Relaxed structures from a DFT study of Cr on Pb's site in PbTiO3 (P4mm)

They can include metastable forms and reference structures, such as a clean host or a free molecule. Learned potentials proposed many of the starting structures, and made any amorphous part.

A periodic cell (CrO36Pb11Ti12, charge -2), relaxed in r2SCAN with forces of up to 0.20 eV/Å left:
60
Lattice="7.6846 -3.8423 4.4826 3.8423 7.6846 -4.4826 -3.8423 7.6846 4.4826" pbc="T T T"
O 3.802 5.767 -2.838
Cr 3.844 7.681 -2.836
Ti 5.725 5.836 -2.348
O 1.892 5.752 -0.669
O 2.003 2.013 -0.603
O 5.799 5.797 -0.569
O 1.916 9.619 -0.559
Pb -0.016 3.846 0.045
Pb 3.842 3.863 0.047
Pb 7.694 3.887 0.017
Pb 0.015 11.516 0.036
Pb -0.013 7.68 0.09
Pb 3.862 7.712 0.052
Pb 7.718 7.666 0.12
Pb 3.824 11.557 0.123
O 1.944 0.046 1.539
O 5.756 -0.006 1.629
O 0.039 1.91 1.625
O 3.87 1.94 1.605
O 7.651 1.892 1.604
O 5.777 3.844 1.631
O 9.581 3.803 1.567
O 1.923 3.869 1.611
O -0.002 5.752 1.63
O -0.011 9.611 1.632
O 3.846 5.747 1.698
O 7.697 5.735 1.665
O 1.875 7.688 1.693
O 5.803 7.696 1.71
O 3.847 9.631 1.716
O 1.889 11.548 1.676
Ti 9.56 1.893 2.033
Ti 1.96 1.95 2.055
Ti 5.762 1.924 2.073
Ti 9.647 5.704 2.146
Ti 1.928 5.77 2.105
Ti 5.778 5.759 2.101
Ti 1.917 9.629 2.095
Ti 5.768 9.605 2.181
O 1.946 1.93 3.829
O 5.771 1.911 3.842
O 5.699 -1.847 3.885
O -1.844 5.696 3.888
O 1.893 5.738 3.868
O 5.787 5.747 3.866
O 5.71 9.535 3.926
O 1.898 9.621 3.858
Pb -0.001 7.657 4.506
Pb 3.832 7.653 4.529
Pb 3.828 3.822 4.615
O 0.002 5.779 6.143
O 5.736 7.65 6.099
O 5.779 -0.009 6.156
O 3.851 1.931 6.174
O 1.919 3.841 6.17
O 5.784 3.835 6.151
O 3.838 5.755 6.155
Ti 5.767 1.901 6.624
Ti 1.915 5.766 6.62
Ti 5.758 5.756 6.617

A periodic cell (CrO36Pb11Ti12, charge -2, atomic moments summing to 3.4 μB), relaxed in r2SCAN:
60
Lattice="7.6846 -3.8423 4.4826 3.8423 7.6846 -4.4826 -3.8423 7.6846 4.4826" pbc="T T T"
Cr 3.838 7.682 -3.177
O 3.845 5.743 -2.807
Ti 5.813 5.727 -2.402
O 1.974 1.969 -0.561
O 1.876 5.735 -0.627
O 5.822 5.751 -0.63
O 1.892 9.641 -0.622
Pb 3.845 3.854 0.036
Pb -0.028 3.842 0.054
Pb 7.716 3.852 0.05
Pb -0.03 7.684 0.085
Pb 3.862 7.71 0.147
Pb 7.682 7.717 0.069
Pb -0.016 11.531 0.072
Pb 3.868 11.516 0.076
O 3.859 1.936 1.613
O 7.67 1.898 1.631
O 5.776 3.848 1.63
O 1.925 3.863 1.611
O 3.844 5.777 1.627
O 7.673 5.777 1.638
O 1.919 7.689 1.633
O 1.939 0 1.653
O 5.754 -0.011 1.656
O -0.004 1.937 1.657
O 9.585 3.848 1.666
O -0.013 5.763 1.655
O 5.76 7.695 1.654
O -0.005 9.607 1.662
O 3.852 9.591 1.665
O 1.933 11.511 1.65
Ti 5.762 1.925 2.075
Ti 9.562 1.88 2.084
Ti 1.964 1.966 2.056
Ti 1.909 5.765 2.082
Ti 5.762 5.754 2.09
Ti 9.567 5.811 2.089
Ti 1.914 9.604 2.107
Ti 5.78 9.618 2.179
O 5.765 1.931 3.848
O 1.965 1.962 3.827
O 5.71 -1.87 3.923
O -1.864 5.719 3.938
O 1.913 5.748 3.853
O 5.772 5.758 3.86
O 1.92 9.6 3.879
O 5.731 9.558 3.938
Pb -0.002 7.66 4.539
Pb 3.838 3.835 4.618
Pb 3.835 7.648 4.561
O 5.746 0.028 6.14
O 0.028 5.746 6.124
O 5.747 7.659 6.134
O 3.841 1.927 6.18
O 1.918 3.84 6.172
O 5.773 3.843 6.167
O 3.841 5.76 6.173
Ti 5.758 5.745 6.644
Ti 1.937 5.758 6.645
Ti 5.755 1.939 6.659

A periodic cell (CrO36Pb11Ti12, charge -1, atomic moments summing to 2.5 μB), relaxed in r2SCAN with forces of up to 0.12 eV/Å left:
60
Lattice="7.6846 -3.8423 4.4826 3.8423 7.6846 -4.4826 -3.8423 7.6846 4.4826" pbc="T T T"
Cr 3.839 7.682 -3.178
O 3.844 5.745 -2.81
Ti 5.816 5.725 -2.4
O 1.974 1.968 -0.564
O 1.878 5.733 -0.63
O 5.822 5.749 -0.636
O 1.892 9.647 -0.628
Pb -0.031 3.841 0.047
Pb 3.851 3.86 0.031
Pb 7.721 3.85 0.048
Pb -0.025 7.685 0.082
Pb 3.86 7.712 0.142
Pb 7.673 7.72 0.063
Pb -0.017 11.533 0.064
Pb 3.873 11.509 0.069
O 3.859 1.935 1.616
O 7.672 1.898 1.636
O 5.775 3.85 1.638
O 1.927 3.866 1.62
O 3.843 5.78 1.63
O 7.674 5.78 1.644
O 1.921 7.69 1.635
O 1.939 -0.002 1.652
O 5.754 -0.015 1.662
O -0.003 1.937 1.653
O 9.587 3.846 1.667
O -0.011 5.766 1.657
O 5.758 7.699 1.655
O -0.005 9.604 1.665
O 3.849 9.591 1.667
O 1.929 11.509 1.658
Ti 5.763 1.922 2.079
Ti 9.56 1.877 2.09
Ti 1.967 1.967 2.055
Ti 1.907 5.763 2.082
Ti 5.764 5.754 2.094
Ti 9.567 5.813 2.091
Ti 1.911 9.606 2.109
Ti 5.781 9.621 2.179
O 5.764 1.928 3.847
O 1.966 1.963 3.819
O 1.915 5.747 3.845
O 5.709 -1.868 3.922
O -1.864 5.716 3.929
O 5.77 5.76 3.858
O 1.92 9.6 3.873
O 5.73 9.556 3.93
Pb -0.002 7.661 4.534
Pb 3.839 3.836 4.615
Pb 3.831 7.646 4.556
O 5.75 0.032 6.146
O 0.025 5.743 6.13
O 5.748 7.657 6.143
O 3.841 1.925 6.184
O 1.913 3.836 6.176
O 5.774 3.842 6.169
O 3.842 5.758 6.178
Ti 5.758 5.747 6.65
Ti 5.755 1.938 6.66
Ti 1.937 5.758 6.65

A periodic cell (CrO36Pb11Ti12, charge +2, atomic moments summing to 1.8 μB), relaxed in r2SCAN with forces of up to 0.34 eV/Å left:
60
Lattice="7.6846 -3.8423 4.4826 3.8423 7.6846 -4.4826 -3.8423 7.6846 4.4826" pbc="T T T"
Cr 3.842 7.683 -3.474
O 3.844 5.962 -2.857
Ti 5.851 5.695 -2.39
O 1.89 5.743 -0.628
O 5.784 5.741 -0.633
O 1.892 9.629 -0.63
O 1.931 1.912 -0.535
Pb 7.647 3.839 -0.006
Pb 3.841 3.863 0.027
Pb -0.031 7.686 0.081
Pb 3.852 7.713 0.133
Pb 7.664 7.73 0.057
Pb 3.886 11.508 0.065
O 1.725 0 1.616
O -0.005 1.72 1.627
O 5.728 3.828 1.625
O 9.797 3.844 1.601
O 5.803 0.005 1.657
O 3.827 1.85 1.679
O 7.706 1.984 1.664
O 1.848 3.834 1.681
O 3.817 5.74 1.654
O 7.69 5.69 1.665
O -0.016 5.78 1.674
O 1.923 7.692 1.676
O 5.765 7.678 1.671
O -0.004 9.591 1.672
O 3.84 9.629 1.683
O 1.86 11.543 1.682
Ti 9.539 1.845 2.099
Ti 5.766 1.917 2.093
Ti 1.99 2.001 2.09
Ti 5.731 5.746 2.096
Ti 1.897 5.783 2.112
Ti 9.525 5.843 2.098
Ti 1.91 9.593 2.125
Ti 5.787 9.625 2.178
O 1.934 1.926 3.845
O 5.792 -1.909 3.93
O 5.787 1.904 3.852
O -1.914 5.777 3.949
O 1.913 5.8 3.873
O 5.77 5.767 3.854
O 1.916 9.596 3.888
O 5.785 9.608 3.923
Pb 7.643 0.077 4.494
Pb 3.845 7.632 4.523
Pb 7.662 7.609 4.489
Pb 0.07 7.659 4.487
Pb 3.856 3.845 4.604
O 5.813 -0.002 6.182
O 3.851 1.897 6.166
O 5.757 3.843 6.189
O 1.917 3.861 6.168
O 0.009 5.824 6.181
O 3.872 5.79 6.174
O 5.832 7.692 6.183
Ti 5.751 1.955 6.684
Ti 5.769 5.731 6.684
Ti 1.978 5.766 6.665

A periodic cell (CrO36Pb11Ti12, charge -2), relaxed in HSE06 with forces of up to 0.12 eV/Å left:
60
Lattice="7.6846 -3.8423 4.4826 3.8423 7.6846 -4.4826 -3.8423 7.6846 4.4826" pbc="T T T"
O 3.84 5.724 -2.815
Cr 3.836 7.689 -2.83
Ti 5.733 5.802 -2.384
O 1.901 5.762 -0.675
O 1.986 1.984 -0.649
O 5.773 5.797 -0.641
O 1.929 9.596 -0.622
Pb 3.863 7.705 0.011
Pb 3.824 3.846 0.104
Pb -0.002 3.862 0.071
Pb 7.684 3.883 0.057
Pb -0.001 7.676 0.126
Pb 7.697 7.682 0.137
Pb 0.01 11.502 0.075
Pb 3.838 11.534 0.137
O 1.963 0.006 1.624
O 5.755 -0.006 1.623
O 3.856 1.938 1.614
O 7.663 1.899 1.611
O 0.001 1.962 1.638
O 5.778 3.846 1.623
O 9.553 3.841 1.636
O 1.91 3.857 1.616
O -0.007 5.75 1.635
O 7.678 5.755 1.631
O -0.005 9.611 1.628
O 1.91 11.519 1.637
O 3.843 5.724 1.701
O 1.867 7.68 1.7
O 5.812 7.698 1.728
O 3.85 9.64 1.728
Ti 1.91 1.913 2.091
Ti 5.761 1.927 2.077
Ti 9.608 1.932 2.067
Ti 9.642 5.725 2.115
Ti 1.933 5.762 2.112
Ti 5.766 5.765 2.11
Ti 1.929 9.61 2.107
Ti 5.767 9.605 2.182
O 5.698 -1.857 3.843
O 1.933 1.922 3.825
O 5.771 1.923 3.802
O 1.908 5.74 3.836
O 5.788 5.742 3.832
O 1.901 9.619 3.83
O -1.85 5.708 3.863
O 5.731 9.568 3.891
Pb -0.003 7.672 4.548
Pb 3.827 3.821 4.638
Pb 3.855 7.681 4.59
O 5.753 0.016 6.132
O 5.787 3.841 6.145
O 0.014 5.751 6.111
O 3.84 5.764 6.141
O 5.752 7.662 6.099
O 3.853 1.938 6.168
O 1.926 3.843 6.159
Ti 5.764 1.913 6.635
Ti 1.918 5.765 6.616
Ti 5.761 5.764 6.61

A periodic cell (CrO36Pb11Ti12, charge -2, net moment 2 μB), relaxed in HSE06 with forces of up to 0.12 eV/Å left:
60
Lattice="7.6846 -3.8423 4.4826 3.8423 7.6846 -4.4826 -3.8423 7.6846 4.4826" pbc="T T T"
Cr 3.84 7.684 -3.119
O 3.784 5.731 -2.824
Ti 5.784 5.751 -2.293
O 1.882 5.736 -0.676
O 1.963 1.964 -0.643
O 5.779 5.772 -0.509
O 1.909 9.607 -0.493
Pb 3.882 3.87 0.049
Pb -0.037 3.814 0.103
Pb 7.722 3.895 0.084
Pb -0.002 7.702 0.101
Pb 7.688 7.667 0.134
Pb 0.026 11.531 0.104
Pb 3.827 11.532 0.139
Pb 3.868 7.706 0.16
O 5.767 0 1.632
O 1.95 0.063 1.641
O 3.866 1.938 1.607
O 7.658 1.898 1.609
O 0.06 1.952 1.648
O 5.76 3.829 1.625
O 1.947 3.873 1.611
O 0.006 5.779 1.65
O 3.834 5.775 1.628
O 7.646 5.767 1.64
O 1.922 7.675 1.635
O -0.028 9.586 1.644
O 1.915 11.48 1.647
O 9.572 3.79 1.651
O 5.758 7.712 1.667
O 3.862 9.591 1.673
Ti 5.764 1.919 2.081
Ti 9.56 1.874 2.08
Ti 1.974 1.974 2.082
Ti 1.914 5.763 2.093
Ti 5.774 5.756 2.061
Ti 1.914 9.617 2.075
Ti 9.593 5.786 2.206
Ti 5.782 9.623 2.176
O 5.764 1.931 3.802
O 1.969 1.964 3.807
O 1.933 5.75 3.815
O 5.766 5.74 3.791
O 1.906 9.603 3.802
O 5.714 -1.863 3.86
O -1.865 5.722 3.875
O 5.731 9.564 3.883
Pb 3.837 3.826 4.63
Pb -0.039 7.653 4.579
Pb 3.83 7.664 4.568
O 5.768 0.067 6.13
O 5.759 3.836 6.14
O 0.063 5.762 6.115
O 3.833 5.754 6.133
O 5.73 7.647 6.107
O 3.841 1.932 6.177
O 1.922 3.835 6.172
Ti 5.763 1.92 6.641
Ti 5.75 5.746 6.619
Ti 1.917 5.765 6.624

A periodic cell (CrO36Pb11Ti12, charge -2, net moment 4 μB), relaxed in HSE06 with forces of up to 0.17 eV/Å left:
60
Lattice="7.6846 -3.8423 4.4826 3.8423 7.6846 -4.4826 -3.8423 7.6846 4.4826" pbc="T T T"
Cr 3.813 7.652 -3.187
O 3.904 5.72 -2.812
Ti 5.807 5.714 -2.387
O 5.81 5.752 -0.666
O 1.892 9.641 -0.659
O 1.95 1.959 -0.613
O 1.896 5.75 -0.488
Pb 0.013 3.841 0.093
Pb 7.748 3.817 0.103
Pb 3.836 3.879 0.091
Pb 0 7.665 0.134
Pb 7.679 7.721 0.091
Pb -0.039 11.549 0.122
Pb 3.89 11.536 0.084
Pb 3.829 7.694 0.18
O 1.917 -0.016 1.635
O 5.744 -0.012 1.645
O 3.851 1.901 1.617
O 7.627 1.905 1.621
O 1.917 3.788 1.627
O 5.761 3.846 1.636
O 9.568 3.904 1.649
O 3.906 5.779 1.622
O 7.673 5.779 1.63
O 1.929 7.754 1.634
O 1.948 11.513 1.645
O -0.011 1.904 1.653
O -0.074 5.77 1.652
O 5.783 7.705 1.651
O 0.004 9.611 1.676
O 3.867 9.612 1.664
Ti 5.773 1.924 2.085
Ti 1.971 1.958 2.071
Ti 1.911 5.765 2.125
Ti 5.761 5.756 2.102
Ti 9.555 5.817 2.104
Ti 1.921 9.607 2.12
Ti 9.58 1.896 2.203
Ti 5.788 9.62 2.156
O 5.716 -1.872 3.834
O 5.763 1.925 3.811
O 1.97 1.951 3.797
O 5.759 5.752 3.826
O 1.921 9.602 3.843
O -1.872 5.733 3.865
O 1.915 5.738 3.915
O 5.769 9.586 3.868
Pb -0.005 7.646 4.545
Pb 3.83 3.877 4.603
Pb 3.831 7.657 4.609
O 5.739 0.01 6.128
O 3.836 1.925 6.135
O 1.911 3.838 6.149
O 5.753 3.859 6.147
O 0.008 5.754 6.11
O 5.746 7.618 6.12
O 3.831 5.757 6.154
Ti 5.76 1.945 6.631
Ti 1.936 5.766 6.608
Ti 5.764 5.76 6.639

A periodic cell (CrO36Pb11Ti12, charge +4), relaxed in DD-RSH-CAM:
60
Lattice="7.6846 -3.8423 4.4826 3.8423 7.6846 -4.4826 -3.8423 7.6846 4.4826" pbc="T T T"
Cr 3.789 7.747 -3.389
O 3.809 5.979 -2.825
Ti 5.836 5.751 -2.377
O 2.012 2.077 -0.67
O 5.784 5.763 -0.663
O 1.822 5.66 -0.63
O 1.838 9.703 -0.511
Pb 7.598 3.846 0.084
Pb 0.035 3.941 0.133
Pb 3.842 3.888 0.144
Pb 3.723 11.461 0.1
Pb -0.031 11.582 0.118
Pb -0.032 7.71 0.167
Pb 3.823 7.685 0.228
Pb 7.589 7.75 0.162
O 5.768 0.017 1.627
O 1.74 0.057 1.623
O 7.687 1.996 1.619
O 5.732 3.864 1.642
O 5.74 7.684 1.629
O 3.788 1.917 1.663
O 9.73 3.899 1.723
O 7.698 5.742 1.704
O 0.01 5.758 1.696
O 3.766 5.77 1.736
O -0.031 9.643 1.651
O 3.796 9.625 1.656
O 1.85 11.585 1.681
O -0.039 1.79 1.754
O 1.839 3.871 1.764
O 1.877 7.673 1.775
Ti 5.744 1.892 2.082
Ti 9.529 1.901 2.143
Ti 5.755 5.768 2.136
Ti 1.859 9.637 2.127
Ti 5.754 9.7 2.103
Ti 1.954 2.022 2.19
Ti 1.887 5.809 2.21
Ti 9.511 5.859 2.258
O 5.775 1.899 3.793
O 5.796 5.816 3.842
O 5.654 9.555 3.794
O 1.893 9.715 3.845
O 1.992 1.903 3.893
O -1.86 5.707 3.894
O 1.882 5.809 4.018
Pb -0.255 7.854 4.47
Pb 3.965 7.851 4.458
Pb 3.991 3.757 4.617
Ti 1.944 5.832 5.885
O 3.853 1.899 6.133
O 1.893 3.907 6.108
O -0.009 5.843 6.147
O 3.826 5.812 6.069
O 5.782 7.754 6.105
O 5.792 -0.021 6.209
O 5.781 3.851 6.2
Ti 5.728 5.799 6.593
Ti 5.758 1.927 6.683
O 3.717 3.99 8.553

A periodic cell (CrO36Pb11Ti12, charge -2), relaxed in DD-RSH-CAM:
60
Lattice="7.6846 -3.8423 4.4826 3.8423 7.6846 -4.4826 -3.8423 7.6846 4.4826" pbc="T T T"
Cr 3.837 7.683 -3.188
O 3.838 5.764 -2.777
Ti 5.805 5.729 -2.386
O 5.82 5.748 -0.66
O 1.876 9.643 -0.652
O 1.971 1.966 -0.606
O 1.871 5.734 -0.648
Pb -0.023 3.841 0.101
Pb 3.862 3.851 0.094
Pb 7.739 3.853 0.094
Pb -0.028 7.687 0.14
Pb 7.675 7.713 0.113
Pb -0.009 11.532 0.115
Pb 3.873 11.523 0.119
Pb 3.854 7.706 0.187
O 1.93 -0.003 1.644
O 5.759 -0.01 1.646
O 3.853 1.927 1.62
O 7.681 1.907 1.639
O 5.768 3.847 1.638
O 1.922 3.855 1.628
O 3.846 5.774 1.625
O 7.678 5.771 1.638
O 1.916 7.692 1.639
O 5.764 7.696 1.634
O 3.848 9.6 1.646
O -0.008 1.923 1.684
O 9.593 3.841 1.662
O -0.008 5.761 1.655
O -0.003 9.607 1.664
O 1.922 11.519 1.658
Ti 5.765 1.924 2.081
Ti 9.561 1.881 2.109
Ti 1.961 1.964 2.069
Ti 1.914 5.758 2.085
Ti 5.767 5.752 2.086
Ti 9.565 5.807 2.105
Ti 1.914 9.609 2.106
Ti 5.777 9.613 2.15
O 5.767 1.918 3.808
O 1.97 1.958 3.794
O 1.929 5.747 3.81
O 5.777 5.773 3.811
O 1.926 9.601 3.831
O 5.708 -1.872 3.86
O -1.867 5.714 3.872
O 5.723 9.554 3.86
Pb -0.029 7.667 4.58
Pb 3.829 7.654 4.606
Pb 3.836 3.833 4.66
O 5.756 0.016 6.139
O 0.015 5.753 6.121
O 5.757 7.672 6.147
O 3.843 1.923 6.171
O 1.916 3.838 6.164
O 5.774 3.844 6.173
O 3.844 5.761 6.17
Ti 5.763 1.927 6.641
Ti 1.93 5.77 6.628
Ti 5.761 5.757 6.644

A periodic cell (CrO36Pb11Ti12, charge -2, net moment 2 μB), relaxed in DD-RSH-CAM:
60
Lattice="7.6846 -3.8423 4.4826 3.8423 7.6846 -4.4826 -3.8423 7.6846 4.4826" pbc="T T T"
Cr 3.841 7.684 -3.183
O 3.773 5.737 -2.814
Ti 5.791 5.745 -2.265
O 1.951 1.951 -0.652
O 1.873 5.728 -0.671
O 5.777 5.758 -0.477
O 1.896 9.612 -0.463
Pb -0.044 3.792 0.132
Pb 3.896 3.876 0.063
Pb 7.751 3.89 0.113
Pb 0.004 7.715 0.11
Pb 7.683 7.664 0.147
Pb 0.028 11.558 0.129
Pb 3.862 7.709 0.168
Pb 3.818 11.526 0.152
O 5.774 -0.001 1.638
O 3.868 1.935 1.608
O 7.661 1.896 1.617
O 5.752 3.825 1.628
O 1.945 3.869 1.62
O 3.828 5.777 1.61
O 7.636 5.769 1.635
O 1.929 7.67 1.624
O 1.919 11.472 1.644
O 1.947 0.068 1.651
O 0.068 1.947 1.661
O 9.58 3.779 1.661
O 0.005 5.78 1.658
O 5.754 7.714 1.652
O -0.03 9.584 1.653
O 3.865 9.592 1.658
Ti 5.769 5.753 2.046
Ti 5.765 1.917 2.083
Ti 9.55 1.866 2.101
Ti 1.981 1.981 2.09
Ti 1.911 5.762 2.083
Ti 1.912 9.608 2.06
Ti 9.585 5.792 2.233
Ti 5.783 9.623 2.157
O 5.726 -1.877 3.842
O 5.763 1.932 3.787
O 1.983 1.974 3.8
O 5.755 5.746 3.762
O 1.948 5.756 3.79
O 1.916 9.595 3.775
O -1.877 5.733 3.853
O 5.729 9.566 3.851
Pb 3.84 3.834 4.627
Pb -0.06 7.651 4.604
Pb 3.826 7.663 4.571
O 5.763 0.08 6.13
O 5.76 3.843 6.135
O 0.076 5.758 6.113
O 3.838 5.756 6.128
O 5.729 7.651 6.119
O 3.84 1.937 6.169
O 1.93 3.836 6.163
Ti 5.762 1.93 6.63
Ti 5.748 5.747 6.621
Ti 1.926 5.765 6.617

A periodic cell (CrO36Pb11Ti12, charge -2, net moment 4 μB), relaxed in DD-RSH-CAM:
60
Lattice="7.6846 -3.8423 4.4826 3.8423 7.6846 -4.4826 -3.8423 7.6846 4.4826" pbc="T T T"
Cr 3.822 7.662 -3.229
O 3.91 5.732 -2.817
Ti 5.815 5.713 -2.385
O 5.831 5.746 -0.679
O 1.887 9.655 -0.673
O 1.962 1.957 -0.625
O 1.891 5.739 -0.489
Pb 7.746 3.823 0.12
Pb 0.021 3.867 0.114
Pb 3.816 3.891 0.104
Pb 7.683 7.708 0.097
Pb 3.895 11.543 0.088
Pb -0.041 11.551 0.145
Pb 0.015 7.651 0.154
Pb 3.826 7.683 0.211
O 1.923 -0.013 1.642
O 5.736 -0.011 1.64
O 3.854 1.906 1.613
O 7.616 1.898 1.617
O 1.926 3.78 1.609
O 5.771 3.849 1.646
O -0.09 5.761 1.628
O 3.921 5.783 1.617
O 7.675 5.784 1.629
O 1.93 7.764 1.626
O 1.948 11.514 1.648
O -0.009 1.911 1.665
O 9.576 3.913 1.654
O 5.782 7.706 1.653
O 0.003 9.613 1.677
O 3.865 9.607 1.666
Ti 5.765 1.927 2.08
Ti 1.976 1.958 2.068
Ti 1.915 5.763 2.148
Ti 5.768 5.753 2.104
Ti 9.558 5.821 2.107
Ti 1.919 9.614 2.12
Ti 9.571 1.89 2.203
Ti 5.782 9.616 2.159
O 5.696 -1.873 3.805
O 5.753 1.921 3.792
O 1.977 1.962 3.778
O -1.863 5.725 3.846
O 5.764 5.755 3.813
O 1.919 9.598 3.829
O 1.903 5.729 3.948
O 5.754 9.578 3.86
Pb 3.822 3.874 4.621
Pb 0.01 7.644 4.556
Pb 3.834 7.66 4.623
O 5.728 0.013 6.122
O 3.833 1.931 6.145
O 0.004 5.75 6.102
O 5.745 7.607 6.118
O 1.911 3.831 6.155
O 5.752 3.852 6.158
O 3.833 5.751 6.167
Ti 5.751 1.941 6.627
Ti 1.931 5.765 6.591
Ti 5.762 5.754 6.639
